[GGA-PBEsol] monoclinic SnGa4Se7 (Pc), uniaxial strain ε = +0.5% along [001]: average volume per atom = 26.2 A^3/atom; vs experimental value: unstrained SnGa4Se7 (Pc): volume = 26.25 Å³/atom (293 K, diffraction)
[GGA-PBEsol] orthorhombic HfGe3O8 (Cmmm), biaxially strained by -1.2% in the (001) plane: average volume per atom = 10.1 A^3/atom
[LDA] trigonal AuIn2 (P-3m1): average volume per atom = 21.9 A^3/atom; vs experimental value: AuIn2 (Fm-3m): volume = 22.91 Å³/atom (diffraction)
[MACE-MPA-0 (machine-learned potential)] rhombohedral ordered Ta0.25Nb0.75C (R-3m): average volume per atom = 11.4 A^3/atom
[rev-vdW-DF2] trigonal ScGe2SbTe5 (P3m1), biaxially strained by -2% in the (0001) plane: average volume per atom = 28.4 A^3/atom
[GGA-PBEsol] tetragonal ZrNbN2 (P4/mmm), biaxially strained by -0.5% in the (001) plane: average volume per atom = 11.0 A^3/atom
[vdW-DF2] trigonal RuNiBi2 (P-3m1), biaxially strained by +0.8% in the (0001) plane: average volume per atom = 23.4 A^3/atom
[PET-OMat-S (machine-learned potential)] tetragonal NaRhGe3 (I4mm): average volume per atom = 19.9 A^3/atom
[rigid-ion Morse (force field)] monoclinic ordered Ge0.5Si0.5O2 (P2), uniaxial strain ε = -1% along [001] (remark: doubtful: the cell may not be fully relaxed): average volume per atom = 14.3 A^3/atom
[GGA-PBEsol] trigonal ordered Mg0.25Zn0.75O (P3m1), biaxially strained by +2.4% in the (0001) plane: average volume per atom = 12.1 A^3/atom
[r²SCAN] tetragonal Ba2ScNbO6 (P4/mmm): average volume per atom = 14.1 A^3/atom
[MACE-MPA-0 (machine-learned potential)] hexagonal WMo2N3 (P6_3/mmc), pressure: 2.5 GPa: average volume per atom = 9.9 A^3/atom
[PBE+U] monoclinic Gd3Ag4Pb4 (C2/m): average volume per atom = 25.5 A^3/atom
[r²SCAN] orthorhombic ordered ZnSe0.6Te0.4 (Imm2), uniaxial strain ε = -1% along [001]: average volume per atom = 24.9 A^3/atom
[GGA-PBEsol] hexagonal PtSi (P6_3/mmc): average volume per atom = 15.7 A^3/atom; vs experimental value: PtSi (Pnma): volume = 14.95 Å³/atom (diffraction)
[r²SCAN] monoclinic ordered Zr0.75Ti0.25Si (Pm), uniaxial strain ε = -2% along [010]: average volume per atom = 16.8 A^3/atom